{"compound": "TiSi3O8", "space_group": "P-4, tetragonal", "method": "PBE", "density [g/cm^3]": 2.047, "average nearest-neighbour interatomic distance [angstrom]": 1.643, "a [angstrom]": 5.232, "unit cell dimension c [angstrom]": 7.708, "mean Ti-site bond distance (CN = 4) [angstrom]": 1.803}
{"compound": "ordered Hf0.25Ti0.75O2", "space_group": "Pmmm, orthorhombic", "method": "PBE", "calculated energy gap [eV]": 1.84}
{"compound": "CdZnSn2O6", "space_group": "R3", "system": "-0.5% uniaxial strain along [11-20]", "method": "HSE06@PBE", "calculated direct gap Eg,dir [eV]": 3.018}
{"compound": "ZrSi2O6", "space_group": "C2", "method": "WC", "V/N [Å³ per atom]": 15.8}
{"compound": "LaNdO3 (lanthanum neodymium oxide)", "space_group": "P3m1, trigonal", "method": "PBEsol", "magnetic moment [Bohr magnetons per atom]": 0.60}
{"compound": "graphite (carbon)", "space_group": "P63/mmc, hexagonal", "observed": "highest zone-centre phonon = 1338 cm⁻¹ (polycrystal, UV Raman)", "method": "LDA", "remark": "without LO-TO splitting", "highest optical phonon frequency at Γ [1/cm]": 1610}
{"compound": "TiS", "space_group": "P63/mmc", "system": "+1% uniaxial strain along [0001], other dimensions held", "method": "PBE", "density of electronic states g(E) within roughly 0.2 eV on either side of the Fermi level [states/eV per atom]": 0.594, "mean magnitude of the group velocity on the Fermi surface [10⁵ m/s]": 2.656, "strain energy [meV/atom]": 1.260, "uniaxial stress (tension positive) [GPa]": 2.894}
{"compound": "B2AlP2As", "space_group": "P3m1, trigonal", "method": "PBE", "bulk modulus [GPa]": 111}
{"compound": "Ti-Ta-Ru-Cu compound TiTaRuCu", "space_group": "F-43m, cubic", "system": "at a pressure of 2 GPa", "method": "PBE", "softest optical mode frequency at q = 0 (negative if unstable) [1/cm]": 122.6}
{"compound": "ordered W0.5Mo0.5O3", "system": "2D sheet, +1.5% uniaxial strain along the shortest lattice vector, other dimensions fixed", "method": "HSE06", "calculated energy gap [eV]": 2.39}
{"compound": "C54 TiSi2", "space_group": "Fddd", "system": "+1.5% uniaxial strain along [010]", "observed": "TiSi2 (Fddd): a = 4.8, b = 8.27, c = 8.55 Å (quoted from Rosenkranz and Frommeyer, on the paper's own axes); unstrained TiSi2 (Fddd): density = 4.13 g/cm³ (pycnometry)", "method": "PBEsol", "a [angstrom]": 4.756, "unit cell dimension b [angstrom]": 8.306, "unit cell dimension c [angstrom]": 8.494, "density [g/cm^3]": 4.119, "average nearest-neighbour interatomic distance [angstrom]": 2.524, "minimum first-shell coordination distance d_min of Si [angstrom]": 2.517}
{"compound": "In2Al2SbAs2P", "space_group": "Pmm2, orthorhombic", "method": "PET-OMat-S (machine-learned potential)", "V/N [Å³ per atom]": 27.1}
{"compound": "trigonal tellurium", "space_group": "P3221, trigonal", "system": "+3.6% [0001] uniaxial strain", "observed": "unstrained Te (P3121): volume = 33.99 Å³/atom (diffraction)", "method": "r2SCAN", "V/N [Å³ per atom]": 35.9}
{"compound": "ordered Ta0.5Nb0.5N", "space_group": "P-6, hexagonal", "system": "-4.5% [0001] uniaxial strain", "method": "TPSS", "density of electronic states g(E) within roughly 0.4 eV on either side of the Fermi level [states/eV per atom]": 0.115}
{"compound": "wurtzite BP", "space_group": "P63mc", "system": "-0.5% biaxial strain in the (0001) plane", "observed": "unstrained BP (zinc blende, F-43m): highest zone-centre phonon = 794 cm⁻¹ (300 K, Raman scattering)", "method": "SCAN", "remark": "without LO-TO splitting", "highest optical phonon frequency at Γ [1/cm]": 834}
{"compound": "Ga2AlAs2Sb", "space_group": "Imm2, orthorhombic", "system": "+1.5% [100] uniaxial strain", "method": "r2SCAN", "V/N [Å³ per atom]": 25.0}
{"compound": "HfZrTiN3", "space_group": "I4mm", "method": "PBE", "remark": "doubtful: it includes the strain energy of another functional's geometry", "formation energy [eV per atom]": -1.71}
{"compound": "Ti2Ni2GeSi", "space_group": "P21/m, monoclinic", "system": "biaxially strained by +0.5% in the (010) plane", "method": "LDA", "remark": "doubtful: the average over energy may be far from the value at the Fermi level itself, and can even change the other way", "density of electronic states g(E) within roughly 0.4 eV on either side of the Fermi level [states/eV per atom]": 0.502}
{"compound": "WRe3STe7", "space_group": "Pm", "method": "rev-vdW-DF2", "formation energy [eV per atom]": -0.03}
{"compound": "Sr2TiRuO6 (strontium titanium ruthenium oxide)", "space_group": "P4/mmm, tetragonal", "method": "PBEsol", "formation energy [eV per atom]": -2.61}
{"compound": "Mo3ReS8 (molybdenum rhenium sulfide)", "space_group": "Imm2, orthorhombic", "system": "-1.5% [100] uniaxial strain", "method": "PBE+D3(BJ)", "density of electronic states g(E) within roughly 0.4 eV on either side of the Fermi level [states/eV per atom]": 0.228, "strain energy [meV/atom]": 2.293, "uniaxial stress (tension positive) [GPa]": -2.923}
{"compound": "BaSrTiSnO6", "space_group": "F-43m", "method": "rigid-ion Morse (force field)", "V/N [Å³ per atom]": 13.1}
{"compound": "W2TiGeSi5", "space_group": "I4mm, tetragonal", "system": "+3% (001) biaxial strain, out-of-plane dimension fixed", "method": "PBEsol", "average nearest-neighbour interatomic distance [angstrom]": 2.637, "minimum first-shell coordination distance d_min of Si [angstrom]": 2.603, "maximum first-shell bond length around silicon [angstrom]": 2.812}
{"compound": "B6N5P", "space_group": "P-6m2", "system": "at 4 GPa", "method": "r2SCAN", "remark": "doubtful: the gap is so narrow that the bands may be crossed or inverted", "calculated direct gap Eg,dir [eV]": 0.038}